Mg2AsSbO6 (R-3) by GGA-PBEsol (remark: doubtful: two programs disagree under PBEsol) → lowest optical-branch frequency at the BZ center (negative for an imaginary mode) -105.9 cm⁻¹
RhAl3S6 (R-3), +0.8% uniaxial strain along [0001] by r²SCAN → static dielectric constant ε0 15.6
carborundum (Cmmm), at 9 GPa by HSE06+D3(BJ) → cell volume per atom 13.3 A^3/atom [measured: SiC (R3m) at ambient pressure: volume 10.34 Å³/atom (diffraction)]
lanthanum oxide bromide (P4/nmm), at 0.5 GPa by optB88-vdW (remark: without LO-TO splitting) → ω_max(Γ) 438 cm⁻¹
TiWNiAl (F-43m) by DFT-LDA → cell volume per atom 13.6 A^3/atom
NbTaS3Te (P3m1), on the lattice of NbVS3Te by MS-B86bl → D(E) averaged from about 0.2 eV below to about 0.2 eV above EF 0.973 states/eV per atom
Ta2CrMn2Fe (C2/m) by r²SCAN (remark: doubtful; without LO-TO splitting) → ω_max(Γ) 396 cm⁻¹
Sr2AgAuPSb (Cm) by GGA-PBEsol → polycrystalline transverse sound velocity 2.151 km s⁻¹, elastic-constant Debye temperature TD 243.5 K